DFT results

r2SCAN run on theta-tantalum(III) nitride finished: volume = 11 A^3/atom [experimental value: volume 10.78 Å³/atom (diffraction)]
r2SCAN run on Ta2O3F3 in Pmmn finished: volume = 16 A^3/atom
r2SCAN run on palladium(II) metaarsenate (PdAs2O6) in P-31m finished: volume = 11 A^3/atom
r2SCAN+rVV10 run on Tl2MgTe2 in Ibam finished: volume = 34 A^3/atom
r2SCAN run on AlCo3Fe2 in I4/mmm finished: volume = 11 A^3/atom
HSEsol run on BiAgBa2 in Fm-3m finished: volume = 36 A^3/atom
r2SCAN run on AlLaN2 in P212121 finished: volume = 15 A^3/atom
r2SCAN+U run on V2MgCuO7 in P2/c finished: volume = 12 A^3/atom
r2SCAN+rVV10 run on Bi4Pb5Ge2Te13 in P1 finished: volume = 34 A^3/atom
r2SCAN+U run on AlVO4 in P-1 finished: volume = 12 A^3/atom
r2SCAN run on AuCu4Tb in F-43m finished: volume = 15 A^3/atom
r2SCAN run on Ga3Co8Mn4Sc in Pm-3m finished: volume = 12 A^3/atom
r2SCAN run on ZnAl4ZrN6 in Cm finished: volume = 11 A^3/atom
HSE06 run on bismuth magnesium titanate (Bi2MgTiO6) in P21/c finished: volume = 12 A^3/atom
r2SCAN run on NiCo3Fe4 in Im-3m finished: volume = 11 A^3/atom
r2SCAN+U run on CoMg15O16 in P4/mmm finished: volume = 9 A^3/atom
r2SCAN run on VAg3Se4 in P-43m finished: volume = 29 A^3/atom
HSE06 run on GaCdAsS in R3m finished: volume = 24 A^3/atom
r2SCAN run on CuAu2Zn3 in P-3m1 finished: volume = 15 A^3/atom
r2SCAN+rVV10 run on Ba2TbInSe5 in Cmc21 finished: volume = 30 A^3/atom
r2SCAN+rVV10 run on NO2B2F7 in C2/c finished: volume = 13 A^3/atom
r2SCAN+rVV10 run on GeSi2As3 in Cmc21 finished: volume = 23 A^3/atom
HSE06 run on Sn6Cu6Pb3Sr3Ba6Sb2S32 in R3 finished: volume = 26 A^3/atom
r2SCAN run on Co2CaB2 in Fddd finished: volume = 12 A^3/atom
HSE06 run on In2Y4O9 in Cmc21 finished: volume = 14 A^3/atom
r2SCAN run on VBe2N3 in P1 finished: volume = 9 A^3/atom
PBEsol run on SnInCs2F6 in Fm-3m finished: volume = 20 A^3/atom
r2SCAN run on CoCuSi4 in R-3m finished: volume = 13 A^3/atom
r2SCAN run on Fr2GeO3 in C2/m finished: volume = 24 A^3/atom
r2SCAN+rVV10 run on Ca2Na2N in R-3m finished: volume = 28 A^3/atom
r2SCAN run on BaSrLa2O4 in P4/mmm finished: volume = 18 A^3/atom
r2SCAN+rVV10 run on AlZn2AsSe2 in Cmc21 finished: volume = 23 A^3/atom